First-principles data

monoclinic CdTi4(AsO4)6 (P2_1/c) | r²SCAN | volume: 14 Å^3/atom
trigonal NiSn4Te2 (P-3m1) | r²SCAN | net magnetization: 0.0 μB/atom
rock salt NdN | r²SCAN | volume: 17 Å^3/atom; vs experiment: volume 16.90 Å³/atom (diffraction)
Th8Zn5Ga3Si10 (P3m1) | r²SCAN | volume: 21 Å^3/atom
orthorhombic Hf3Ir2CuInSb2(132) surface (Imm2) | r²SCAN (remark: may be polar) | surface energy γ: 1.8 J/m²
Fe2Pd7 (Fmmm), (001) surface | r²SCAN | surface energy γ: 1.8 J/m²
MgAgAs-type PrNiBi | r2SCAN+rVV10 (remark: 4f moments left out) | net magnetization: 0.0 μB/atom
Ba4Pd2HfO8 (I-4m2) | HSE06 | heat of formation: -2.4 eV atom⁻¹
orthorhombic Dy3GaO6 (Cmc2_1) | HSE06 (remark: 4f levels left out) | calculated VBM–CBM gap: 5.3 eV
GaAlGeSiSe2 (R-3m) | r2SCAN+rVV10 | density ρ: 4.15 g/cm^3 | energy relative to the most stable decomposition products: 18 meV per atom | cohesive energy: 4.02 eV atom⁻¹
monoclinic WSi2 (C2/c) | r²SCAN | shear modulus of elasticity: 181 GPa | elastic modulus (E): 432 GPa; vs experiment: WSi2 (I4/mmm): shear modulus 204 GPa, Young's modulus 468 GPa
monoclinic NaMgZnAlTe4(010) surface (Pc) | r²SCAN | surface energy γ: 0.2 J/m²
K2BaV2(PO4)4 (C2/m) | r2SCAN+U | relative volume change on filling with lithium: 1.7 % | V_avg for Li intercalation: 3.18 V | energy above the convex hull of competing phases when fully loaded with lithium: 1 meV per atom | inserted Li per f.u.: 2 | mean lithium binding energy at interstitial sites: 3.18 eV
rhombohedral Ca4BiO6 (R3) | DD-RSH-CAM with spin-orbit coupling | calculated minimum direct energy gap less the fundamental gap with the dielectric-dependent range-separated hybrid DD-RSH-CAM: 0.34 eV
eta-Nb3Cr3C | r²SCAN | volume: 14 Å^3/atom
tetragonal Sc7Ta2N7 (P4/nmm) | r²SCAN | net magnetization: 0.0 μB/atom
rhombohedral ScSb3O6(PO4)2 (R-3m) | r2SCAN+rVV10 | net magnetization: 0.0 μB/atom
Ca2NdAg2 (P4/mbm) | r²SCAN | density ρ: 5.10 g/cm^3 | energy relative to the most stable decomposition products: 27 meV per atom | DOS at the Fermi level: 0.57 per eV per atom
tetragonal Ho2InGe2 (P4/mbm) | r²SCAN | heat of formation: -0.8 eV atom⁻¹
orthorhombic LaCoGa(101) surface (Pnma) | r²SCAN (remark: on (101), with the saddle 0.28 eV below the gas) | r²SCAN barrier height Eb for dissociative chemisorption of gaseous N2: 0.00 eV
tetragonal AgZn2AlSe4 (I-4), interstitial H atom (H_i) | r2SCAN, against HSE06's band edges | donor ionisation energy (EC − ED): 0.66 eV | energy of the defect's acceptor level (E_VBM = 0): 1.42 eV | depth ΔE of the deepest defect level from the closer of Ec and Ev: 0.66 eV | H⁺ interstitial formation energy at the valence band edge: 0.65 eV
monoclinic Zn2Al2Se5 (C2) | HSEsol | calculated direct gap Eg^dir: 2.97 eV | density ρ: 4.58 g/cm^3 | energy relative to the most stable decomposition products: 18 meV per atom
Mo2AuN (R-3m) | r²SCAN | density ρ: 12.55 g/cm^3 | energy relative to the most stable decomposition products: 96 meV per atom | cohesive energy: 5.04 eV atom⁻¹ | DOS at the Fermi level: 0.57 per eV per atom
trigonal CsPbSi2O4Cl (P-3m1) | r²SCAN | shear modulus of elasticity: 10 GPa | elastic modulus (E): 27 GPa